First-principles data

A (10-14) slab of U2ScNi9 (R3m, #160) was studied in r2SCAN, where its γ_surf equals 2.09 J/m².
Within the RPA on the bulk modulus (on r2SCAN's orbitals), cubic boron arsenide is found to have a random phase approximation (RPA) bulk modulus B of 142 GPa. When BAs (F-43m) is measured, the bulk modulus is 148 GPa (zinc blende).
Within r2SCAN, the (10-10) surface of Zn2SnO4 (R-3) is found to have an ionization energy of 6.26 eV. As measured, Zn2SnO4 (Fd-3m) has an ionisation energy of 7.94 eV.
Within r2SCAN, the (211) surface of Mo3Re2C (P4132) is found to have a work function of 4.27 eV.
Within r2SCAN+rVV10, GeSe3 (P21/m) is found to have a magnetic moment per atom of 0.00 μ_B/atom.
Gd2HfO5 (Cmcm, #63) was studied in HSE06, where its V/N equals 16.0 Å³/atom.
HfMnGe (P-62m, #189) was studied in r2SCAN, where its D_calc equals 10.23 g/cm^3, its energy above the convex hull of competing phases equals -130 meV per atom, its cohesion energy equals 5.12 eV atom⁻¹ and its electronic density of states at the Fermi level N(EF) equals 0.39 per eV per atom.
MgTiRh (P4/nmm, #129) was studied in r2SCAN, where its V/N equals 16.2 Å³/atom.
Fe_{i} in Zn4Se3S (R3m, #160) was studied in r2SCAN, against HSE06's band edges, where its donor depth below Ec equals 0.15 eV and its depth of the deepest CTL from the closest band edge equals 0.66 eV.
CsErZnSe3 (Cmcm, #63) was studied in r2SCAN (remark: 4f moments left out), where its magnetic moment per atom equals 0.00 μ_B/atom.
Within r2SCAN, TaMn3 (Fm-3m, #225) is found to have a D_calc of 9.63 g/cm^3, an energy above the convex hull of competing phases of 134 meV per atom, a cohesion energy of 4.34 eV atom⁻¹ and an electronic density of states at the Fermi level N(EF) of 0.79 per eV per atom.
CaAl2Se2S2 (Fddd) was studied in an estimate of Ce³⁺'s light (r2SCAN+U ΔSCF and a learned potential's force constants, scaled to measurement), where its predicted energy of the 5d–4f luminescence of Ce³⁺ equals 2.85 eV.
Within HSE06, CdTe (cadmium telluride) is found to have a bulk modulus K at the HSE06 level of 39 GPa, a shear modulus calculated with the HSE06 hybrid functional of 15 GPa and an elastic modulus E at the HSE06 level of 40 GPa. When it is measured, the bulk modulus is 42 GPa (cubic ZnS type, mean cation polyhedral modulus, equals crystal's by symmetry), the shear modulus is 14.2 GPa and the Young's modulus is 37.3 GPa.
A (111) slab of Ba2CoMoO6 (Fm-3m, #225) was studied in r2SCAN (remark: may be polar), where its γ_surf equals 1.38 J/m².
Within r2SCAN, Ta2NbC3 (Immm, #71) is found to have a bulk modulus of 331 GPa.
SrMnN2 (P21/c, #14) was studied in r2SCAN, where its bulk modulus equals 92 GPa.